DFT results

Compound & Symmetry & Case & Theory & Calculated E$_{g}$^dir [eV] & measured \\
\hline
InNbO$_{4}$ & No. 30 & (001) biaxial strain, ε = -2.4% & hybrid DFT (HSE06) & 5.117 & - \\
Cd$_{3}$Zn$_{2}$Se$_{2}$Te$_{3}$ & No. 44 & (010) biaxial strain, ε = +1% & DFT (r2SCAN) & 1.055 & - \\
RbTaSe2 & P-6m2 & - & PBE0-1/3 & 2.139 & - \\
LiCdInSe$_{3}$ & No. 8 & (001) biaxial strain, ε = +1.2% & hybrid DFT (HSE06) & 2.013 & - \\
TaNO & No. 109 & (001) in-plane biaxial strain of +1.5%, no out-of-plane cell relaxation & hybrid DFT (HSE06) & 2.966 & unstrained TaNO (C2/m): smallest direct gap 2.59 eV (powder, optical) \\
3R-WS2 & R3m & +1.2% shear strain between [11-20] and [1-100] & GFN1-xTB (tight binding) & 2.093 & unstrained WS2 (3R, R3m): smallest direct gap 2.06 eV (77 K, A exciton transition energy, exciton binding not added) \\
ScGaAl$_{2}$N$_{4}$ & No. 6 & - & DFT (r2SCAN) & 3.588 & - \\
Sc2InN3 & Immm & at 15 GPa & DFT (r2SCAN) & 2.085 & - \\
CuAu-ordered CuInS$_{2}$ & - & (001) in-plane biaxial strain of +1%, no out-of-plane cell relaxation & r2SCAN+D3(BJ) & 0.304 & unstrained CuInS2 (chalcopyrite, I-42d): band gap 1.53 eV (single crystal, 300 K, spectroscopic ellipsometry) \\
In$_{3}$Ga$_{2}$AlP$_{6}$ & No. 156 & - & DFT (r2SCAN) & 0.979 & - \\
hexagonal MoSi$_{2}$ & - & - & hybrid DFT (HSE06) & 1.117 & - \\
Ge3SiO8 & Immm & on the lattice of Sn3SiO8 & B3LYP+SOC & 1.802 & - \\
RbBeP & No. 187 & cell parameters taken from RbBeAs & PBEsol+D3(BJ) & 0.746 & - \\
Li$_{2}$TiCl$_{6}$ & No. 148 & cell parameters taken from Li$_{2}$HfCl$_{6}$ & rVV10 & 1.981 & - \\
Cd2HgZnS4 & R3m & +2% uniaxial strain along [1-100] & GW (G0W0 from r2SCAN) & 1.435 & - \\
MgSnO$_{3}$ & No. 11 & (001) biaxial strain, ε = -3% & SOGGA11-X & 5.222 & - \\
AgSbF$_{6}$ & No. 148 & at p = 12 GPa & HISS & 4.930 & - \\
AlGeTe$_{3}$ & No. 162 & - & LDA (VWN) & 1.006 & - \\
Al$_{6}$WO$_{12}$ & No. 148 & at p = 6 GPa & DSH & 5.959 & - \\
NaCl-type CsBr & - & - & hybrid DFT (HSE06) & 5.372 & CsBr (Pm-3m): band gap 7.18 eV \\
LaAuSe$_{2}$ & No. 58 & (010) in-plane biaxial strain of -4.5%, no out-of-plane cell relaxation & MN15 & 3.405 & - \\
YSc$_{2}$AlN$_{4}$ & No. 47 & - & PBE0 & 2.030 & - \\
gamma′-GaSe & R-3m & -3% biaxial strain in the (0001) plane & PBEsol+D3 & 1.408 & unstrained GaSe (ε, P-6m2): smallest direct gap 2.03 eV (single crystal, 300 K, from excitonic lineshape fit to absorption edge, E perpendicular to c, optical absorption) \\
In$_{3}$Al$_{3}$P$_{2}$Sb$_{4}$ & No. 156 & cell parameters taken from Ga$_{3}$Al$_{3}$P$_{2}$Sb$_{4}$ & hybrid DFT (HSE06) & 0.356 & - \\